Calculated properties

| Crystal | Space group | Case | Functional | Remark | Result | experiment |
|---|---|---|---|---|---|---|
| ordered Hf<sub>0.5</sub>Ti<sub>0.5</sub>Si | Pmn2<sub>1</sub>, #31 | - | DFT-r2SCAN | - | DOS near E<sub>F</sub> (about ±0.2 eV) 0.248 states/eV per atom | - |
| Ta<sub>2</sub>Au<sub>3</sub> | P4/nmm, #129 | - | vdW-DF2 | - | DOS near E<sub>F</sub> (about ±0.2 eV) 0.789 states/eV per atom | - |
| ordered Mg<sub>0.75</sub>Hg<sub>0.25</sub>O | P3m1, #156 | - | SevenNet-l3i5+D3(BJ) (machine-learned potential) | without LO-TO splitting | highest Γ-point phonon frequency 596 cm^-1 | - |
| delafossite CuAlO<sub>2</sub> | R-3m, #166 | uniaxial strain ε = +0.8% along [11-20] | DFT-r2SCAN | - | average transverse strain -0.135 % | - |
| Mg<sub>2</sub>HgPb | Fm-3m, #225 | - | DFT (LDA) | - | softest optical mode frequency at q = 0 (negative if unstable) 55.75 cm^-1 | - |
| K<sub>2</sub>SrSnS<sub>4</sub> | I-42m, #121 | (001) biaxial strain, ε<sub>∥</sub> = -4.5%, ε<sub>⊥</sub> = 0 | DFT-HSE06 | - | calculated bandgap 3.51 eV | - |
| TiNi<sub>2</sub>Ga | P4/mmm, #123 | - | DFT-HSE06 | doubtful: it includes the strain energy of another functional's geometry | heat of formation -0.44 eV atom⁻¹ | TiNi2Ga (Fm-3m): formation enthalpy -170 kJ/mol (298 K, direct reaction calorimetry) |
| LiIrTe<sub>2</sub> | P6<sub>3</sub>/mmc, #194 | - | DFT-r2SCAN | - | calculated smallest direct gap 0.858 eV | - |
| VTe<sub>2</sub> | P-3m1, #164 | +1.2% [1-100]/[0001] shear strain | rVV10 | - | calculated bandgap 0.00 eV | - |
| AcCuTeO<sub>6</sub> | P312, #149 | - | DFT-r2SCAN | - | softest optical mode frequency at q = 0 (negative if unstable) 99.79 cm^-1 | - |
| BaSrScNbO<sub>6</sub> | Cm, #8 | (001) biaxial strain, ε<sub>∥</sub> = +1%, ε<sub>⊥</sub> = 0 | DFT-PBEsol | without LO-TO splitting | highest Γ-point phonon frequency 779 cm^-1 | - |
| H | P6<sub>3</sub>/mmc, #194 | external pressure of 4 GPa | HSE06+D3 | doubtful: two programs disagree under rVV10 | softest optical mode frequency at q = 0 (negative if unstable) -244.8 cm^-1 | - |
| NiAl<sub>5</sub> | C2/m, #12 | - | DFT-HSE06 | - | DOS near E<sub>F</sub> (about ±0.2 eV) 0.309 states/eV per atom | - |
| TiTaCr<sub>4</sub> | F-43m, #216 | (110) in-plane biaxial strain of -1% | SCAN+rVV10 | - | mean atomic volume 13.0 A^3/atom | - |
| Na<sub>2</sub>HfCl<sub>2</sub>Br<sub>4</sub> | C2/m, #12 | at the lattice parameters of In<sub>2</sub>HfCl<sub>2</sub>Br<sub>4</sub> | DFT-PBEsol | without LO-TO splitting | highest Γ-point phonon frequency 284 cm^-1 | - |
| GaAlBSb<sub>3</sub> | Imm2, #44 | - | DFT-HSE06 | - | calculated bandgap 0.56 eV | - |
| ordered CdS<sub>0.5</sub>Se<sub>0.5</sub> | I4<sub>1</sub>/amd, #141 | - | LAK | - | heat of formation -0.73 eV atom⁻¹ | - |
| Ir<sub>2</sub>CuZn | P4mm, #99 | uniaxial strain ε = -0.75% along [100] | optB88-vdW | - | mean atomic volume 14.0 A^3/atom | - |
| Mn<sub>2</sub>CdZnO<sub>4</sub> | I-42m, #121 | - | DFT-HSE06 | not the ground state | mean atomic volume 13.7 A^3/atom | - |
| TaSe<sub>2</sub> | R-3m, #166 | uniaxial strain ε = -2.25% along [11-20] | HSE06+D3(BJ) | - | mean atomic volume 20.4 A^3/atom | unstrained TaSe2 (P63/mmc): volume 21.67 Å³/atom (diffraction) |
| ordered Ga<sub>0.5</sub>Al<sub>0.5</sub>N | R3m, #160 | uniaxial strain ε = -0.5% along [11-20] | DFT-PBEsol | - | calculated bandgap 2.66 eV | - |
| 3R-MoSe<sub>2</sub> | R3m, #160 | uniaxial strain ε = +0.75% along [11-20] | GFN1-xTB (tight binding) | - | total energy per atom referenced to zero strain 0.419 meV atom⁻¹; uniaxial stress σ (positive in tension) 0.869 GPa | - |
| NbNiGe | F-43m | on the lattice of NbNiSn | DFT-HSE06 | - | magnetization M 0.12 μB/atom | - |
| half-Heusler TiPtGe | F-43m, #216 | (110) in-plane biaxial strain of -1.5% | PBEsol on HSE06 bands + SOC | - | isotropically averaged hole mobility (T = 300 K) 127.3 cm²/(V s); average hole drift mobility in the plane of strain at room temperature 160.4 cm²/(V s); out-of-plane hole mobility at room temperature (normal to the strain plane) 61.17 cm²/(V s) | - |
| SnWSSe<sub>3</sub> | P3m1, #156 | - | TM | doubtful: it includes the strain energy of another functional's geometry | heat of formation -0.34 eV atom⁻¹ | - |
| AlB<sub>3</sub>As<sub>4</sub> | R3m, #160 | external pressure of 16 GPa | DFT-PBEsol | - | mean atomic volume 13.9 A^3/atom | - |
| chalcopyrite CuBSe<sub>2</sub> | I-42d, #122 | (100) in-plane biaxial strain of -1.5% | HISS+SOC | - | softest optical mode frequency at q = 0 (negative if unstable) 77.15 cm^-1 | - |
| AlPO<sub>4</sub> | P2<sub>1</sub>, #4 | (001) in-plane biaxial strain of -1.2% | HISS | - | calculated smallest direct gap 8.396 eV | - |
| WAl<sub>5</sub> | R32, #155 | - | PET-MAD-S 1.6 (machine-learned potential) | - | mean atomic volume 15.1 A^3/atom | - |
| Rb<sub>2</sub>PdTeSe | Imm2, #44 | - | r2SCAN+D3(BJ)-ATM | - | mean atomic volume 31.9 A^3/atom | - |
| YLuO<sub>3</sub> | R32, #155 | - | DFT-PBEsol | doubtful | hole effective mass m<sub>h</sub>* harmonically averaged over directions 1.911 m₀ | - |
| W<sub>3</sub>Fe | Fm-3m, #225 | - | DFT-HSE06 | not the ground state | calculated bandgap 0.00 eV | - |